Computed values

As measured, SnO2 (P42/mnm) has a volume of 11.92 Å³/atom (diffraction).
Q: What does DFT-PBEsol give for cassiterite (SnO2)?
A: The V/N is 12.2 Å³/atom.

Q: What does PBEsol+D3 give for SrAl2P2 [P63/mmc]?
A: The incompressibility is 69 GPa.

Q: What does DFT-HSE06 give for intermetallic NbPt2Al5 [I4/mmm] (remark: without LO-TO splitting)?
A: The top zone-centre optical mode is 358 cm-1.

Q: What does DFT-PBEsol give for intermetallic VNi [Amm2]?
A: The lowest q = 0 optical phonon frequency ν_opt (minus sign if imaginary) is 50.88 cm-1.

Task: estimate the DFT-HSE06 result for intermetallic IrPt [Pm-3m] (remark: doubtful: it includes the strain energy of another functional's geometry).
Answer: energy relative to the I41/amd phase 329.1 meV/atom

Q: What does DFT-PBEsol give for CdZn2SSe2 [Imm2]?
A: The ΔEf is -0.66 eV atom⁻¹.

Task: estimate the PBEsol+SOC result for U3O8 [Cmmm] (remark: doubtful).
Answer: net spin moment 0.10 μ_B/atom

Q: What does EAM (force field) give for intermetallic TaAu5 [P4/mmm] (ε_[100] = -1.5%, uniaxial)?
A: The energy relative to the unstrained structure is 1.523 meV/atom and the longitudinal stress in uniaxial tension (+) or compression (−) is -1.955 GPa.

Q: What does OFR2 give for Sb2PTe3 [Cm] (ε_[001] = +1%, uniaxial)?
A: The computed energy band gap is 0.00 eV.

Q: What does DFT (LDA) give for cobalt platinum nickel silicide (CoPtNi6Si8) [Pm]?
A: The D(E) averaged from about 0.4 eV below to about 0.4 eV above EF is 0.273 states/eV per atom.

Q: What does DFT-r2SCAN give for Cu3In2Bi [Amm2] (at 10 GPa)?
A: The cell parameter a is 4.088 Å, the cell length b is 4.098 Å, the length of lattice vector c is 12.44 Å, the density is 10.03 g cm⁻³, the average nearest-neighbor distance is 2.607 Å and the shortest center-to-vertex distance in the Bi coordination polyhedron is 2.784 Å.

Q: What does SevenNet-l3i5 (machine-learned potential) give for intermetallic Ru6Ag6CuNi3 [Fmm2]?
A: The ΔEf is 0.40 eV atom⁻¹.

Measurements on Bi2O3 (P-421c) find a band gap of 2.58 eV (β, tetragonal).
Task: estimate the DFT-HSE06 result for β-Bi2O3.
Answer: computed direct band gap 2.626 eV and harmonic mean of the directional hole effective masses 2.498 m0

Task: estimate the LAK result for CoIn4Cu5 [P3m1].
Answer: D(E) averaged from about 0.2 eV below to about 0.2 eV above EF 0.386 states/eV per atom and max. atomic spin moment ms 1.884 μ_B

Q: What does OFR2 give for Sr2CaIrO6 [P21/c] (remark: not the ground state)?
A: The D(E) averaged from about 0.4 eV below to about 0.4 eV above EF is 0.280 states/eV per atom and the spin polarization ratio near the Fermi energy is 38.74 %.

Task: estimate the mTASK result for C4H12CuN2O4 [P21/c] (pressurized to 0.5 GPa) (remark: doubtful: the run may have ended in a false, metastable or unconverged electronic or spin state).
Answer: net spin moment 0.04 μ_B/atom

Q: What does MS-B86bl give for intermetallic Mn3CuAl4 [Pmmm] (remark: doubtful: it includes the strain energy of another functional's geometry)?
A: The ΔEf is -0.22 eV atom⁻¹.

Q: What does DFT-r2SCAN give for Pt6GeSi2 [Fmmm]?
A: The V/N is 15.9 Å³/atom.

Q: What does SevenNet-l3i5 (machine-learned potential) give for chromium indium telluride (CrInTe4) [P2/m] (ε_[010] = -1.5%, uniaxial)?
A: The energy relative to the unstrained structure is 0.573 meV/atom and the longitudinal stress in uniaxial tension (+) or compression (−) is -0.474 GPa.

Q: What does optB88-vdW give for Pb3CGe2 [Imm2] (at 6 GPa)?
A: The computed energy band gap is 0.00 eV.

Task: estimate the DFT-r2SCAN result for scandium ruthenium telluride (Sc6RuTe2) [P-62m] (ε_[1-100] = -0.75%, uniaxial).
Answer: V/N 22.3 Å³/atom

Task: estimate the DFT-PBEsol result for LaCN2Cl [P21/m] (under biaxial strain of -1.2% in the (001) plane).
Answer: computed direct band gap 3.651 eV

Q: What does r2SCAN+rVV10 give for chromium bromide (CrBr2) [C2/m]?
A: The net spin moment is 0.00 μ_B/atom.

Q: What does RS-DDH+SOC give for C6H12Te2 [P-1] (cell parameters taken from C6H12Se2)?
A: The computed direct band gap is 2.685 eV.